First-principles data

At the PBEsol level, Ge₂MnSeTe₂ (I4/mmm) (remark: not the ground state) shows a volume of 24 Å³/atom.
At the MACE-MPA-0 (machine-learned potential) level, Co₃Fe₃Mn (Fmm2) shows a volume of 12 Å³/atom.
According to PET-OMat-S (machine-learned potential), Sc3CrN (Pm-3m) (remark: not the ground state) has a volume of 17 Å³/atom.
At the HSE06 level, In₆O (R3̄m) shows a volume of 31 Å³/atom.
According to PBEsol, AgAuIn₂Ni₂ (Amm2) has a volume of 18 Å³/atom.
According to r2SCAN+rVV10, FeIr₃ (I4/mmm) has a volume of 14 Å³/atom.
According to MACE-MPA-0 (machine-learned potential), Co₄EuSb₃ (P4/mmm) has a volume of 19 Å³/atom.
At the r2SCAN level, Rb2FeF5 (P4/mmm) (+1.5% uniaxial strain along [001]) shows a volume of 19 Å³/atom. When unstrained Rb2FeF5 (Pnma) is measured, the volume is 16.48 Å³/atom (diffraction).
According to rev-vdW-DF2, SSe₇Sn₂Ta₂ (P3m1) (+0.8% biaxial strain in the (0001) plane) has a volume of 24 Å³/atom.
At the PET-MAD-S 1.6 (machine-learned potential) level, Al₃AsP₂ (C2/m) (Immm order) shows a volume of 17 Å³/atom.
At the MACE-MPA-0 (machine-learned potential) level, Hf5Zr3N8 (P2/m) shows a volume of 12 Å³/atom.
According to r2SCAN, SrAu2GeS2Se2 (P21212) (P21212 order with 46% unlike pairs) has a volume of 27 Å³/atom.
According to r2SCAN, PbHfN2O8 (P-3) has a volume of 12 Å³/atom.
According to r2SCAN, FeIn₅Ni₄ (P4/mmm) has a volume of 15 Å³/atom.
At the rSCAN level, CuGaSe2 (P42/m) shows a volume of 28 Å³/atom. In experiments on CuGaSe2 (I-42d), the volume is 21.76 Å³/atom (293 K, diffraction).
At the MACE-MPA-0 (machine-learned potential) level, Ag₂PdTe (Cmcm) shows a volume of 21 Å³/atom.
At the PBEsol level, Al₂AsP (Pmn2₁) (-1.2% uniaxial strain along [010]) shows a volume of 22 Å³/atom.
At the PBEsol level, Nb₂PtZr (Ama2) (at 6 GPa) shows a volume of 17 Å³/atom.
According to PET-MAD-S 1.6 (machine-learned potential), Ag₂AsCs₄P (Amm2) has a volume of 36 Å³/atom.
According to rev-vdW-DF2, Cr2Te2ClI (Pmm2) has a volume of 27 Å³/atom.
At the PET-OMAD-S (machine-learned potential) level, PbS (Amm2) shows a volume of 29 Å³/atom. In experiments on PbS (Fm-3m), the volume is 25.86 Å³/atom (120 K, diffraction).
At the HSE06 level, AlP₂Ti₅Zr (Amm2) shows a volume of 16 Å³/atom.
According to r2SCAN, As₃Ga₇N₃Sb (Imm2) (+1% uniaxial strain along [100]) has a volume of 18 Å³/atom.
At the PBEsol level, Ag₆Ni (I4/mmm) shows a volume of 16 Å³/atom.
At the PBEsol level, Al₇Ti₂ (Fmmm) shows a volume of 16 Å³/atom.
According to r2SCAN, GeO₅PbTi (C2/c) has a volume of 13 Å³/atom.
According to r2SCAN, CuOSc₃ (Cmcm) (at 6 GPa) has a volume of 15 Å³/atom.
According to r2SCAN, TiFe3Al2 (P4/mmm) (remark: doubtful) has a volume of 12 Å³/atom.
At the rVV10 level, C₅H₉NO₆S (P1̄) (+3% uniaxial strain along [001]) shows a volume of 10 Å³/atom. As measured, unstrained C5H9NO6S (P-1) has a volume of 10.08 Å³/atom (295 K, diffraction).
According to r2SCAN, CdIn₂O₆Si (R3) (R3 order with 62% unlike pairs) has a volume of 11 Å³/atom.
According to PET-MAD-S 1.6 (machine-learned potential), Si₂TiZr (Pmm2) has a volume of 17 Å³/atom.
According to PBEsol, CoNi₆Pt (P6̄m2) has a volume of 11 Å³/atom.